Computed values

Q: What does DFT (PBEsol) give for FeSi2 (Fm-3m, No. 225) (ε_biax = +1% in the (111) plane) (remark: without LO-TO splitting)?
A: The maximum zone-center phonon frequency (no LO-TO splitting) is 322 1/cm.

Q: What does DFT-LDA give for BaSi2 (P6/mmm, No. 191) (+1% strain along [11-20], no Poisson relaxation) (remark: without LO-TO splitting)?
A: The maximum zone-center phonon frequency (no LO-TO splitting) is 429 1/cm.
Experimentally, BaSi2 (orthorhombic, Pnma) has a highest zone-centre phonon of 486 cm⁻¹ (film, Raman microscopy).

Q: What does DFT (PBEsol) give for A15 V3Ga (Pm-3n) (-3% biaxial strain in the (001) plane) (remark: without LO-TO splitting)?
A: The maximum zone-center phonon frequency (no LO-TO splitting) is 287 1/cm.

Q: What does SevenNet-l3i5 (machine-learned potential) give for TaW2MoCo2 (Fmm2, No. 42) (remark: without LO-TO splitting)?
A: The maximum zone-center phonon frequency (no LO-TO splitting) is 313 1/cm.

Task: estimate the HSE06 hybrid DFT result for MgHg2Zn2S5 (Imm2, No. 44) (remark: without LO-TO splitting).
Answer: maximum zone-center phonon frequency (no LO-TO splitting) 381 1/cm

Task: estimate the PET-MAD-S 1.6 (machine-learned potential) result for NbSiC2 (R3m) (remark: without LO-TO splitting).
Answer: maximum zone-center phonon frequency (no LO-TO splitting) 770 1/cm

Task: estimate the PET-OMAD-S+D3(BJ) (machine-learned potential) result for WMo3Se8 (P-6m2, No. 187) (+0.75% [11-20] uniaxial strain) (remark: without LO-TO splitting).
Answer: maximum zone-center phonon frequency (no LO-TO splitting) 357 1/cm

Task: estimate the r2SCAN meta-GGA result for MgCd3Se4 (P-43m) (remark: without LO-TO splitting).
Answer: maximum zone-center phonon frequency (no LO-TO splitting) 276 1/cm

Task: estimate the r²SCAN+D3(BJ)-ATM result for Ag2ScF5 (Immm, No. 71) (remark: without LO-TO splitting).
Answer: maximum zone-center phonon frequency (no LO-TO splitting) 528 1/cm

Q: What does r2SCAN meta-GGA give for ScIrCoGa (F-43m) (remark: without LO-TO splitting)?
A: The maximum zone-center phonon frequency (no LO-TO splitting) is 293 1/cm.

Task: estimate the PET-OMat-S+D3(BJ) (machine-learned potential) result for InAl7As5Bi3 (R3m, No. 160) (cell parameters taken from InAl7As5Sb3) (remark: without LO-TO splitting).
Answer: maximum zone-center phonon frequency (no LO-TO splitting) 377 1/cm

Q: What does PET-OMAD-S (machine-learned potential) give for LaScP (I4/mmm, No. 139) (remark: without LO-TO splitting)?
A: The maximum zone-center phonon frequency (no LO-TO splitting) is 326 1/cm.

Q: What does MACE-MPA-0 (machine-learned potential) give for YIrCoO6 (P312, No. 149) (remark: not the ground state; without LO-TO splitting)?
A: The maximum zone-center phonon frequency (no LO-TO splitting) is 657 1/cm.

Q: What does CHGNet 0.3.0 (machine-learned potential) give for VIrO4 (Cmmm, No. 65) (remark: without LO-TO splitting)?
A: The maximum zone-center phonon frequency (no LO-TO splitting) is 596 1/cm.

Q: What does PET-OMAD-S (machine-learned potential) give for PtAlGe (F-43m, No. 216) (remark: without LO-TO splitting)?
A: The maximum zone-center phonon frequency (no LO-TO splitting) is 257 1/cm.

Q: What does rVV10 give for CuSi2 (P4/mmm) (remark: without LO-TO splitting)?
A: The maximum zone-center phonon frequency (no LO-TO splitting) is 229 1/cm.